First-principles data

Task: estimate the PBEsol result for Ga2NAs [P3m1].
Answer: atomic volume 16.6 Å3/atom

Q: What does LDA give for IrNi3Ge2Si2 [Pm] (+3% biaxial strain in the (001) plane)?
A: The atomic volume is 13.2 Å3/atom.

Q: What does SevenNet-0+D3(BJ) (machine-learned potential) give for ZrSi2O6 [C222] (+2.4% biaxial strain in the (001) plane)?
A: The atomic volume is 17.7 Å3/atom.

Task: estimate the r2SCAN result for 2H-gallium monophosphide (+1.5% biaxial strain in the (0001) plane).
Answer: atomic volume 20.8 Å3/atom
Experimentally, unstrained GaP (F-43m) has a volume of 20.24 Å³/atom (diffraction).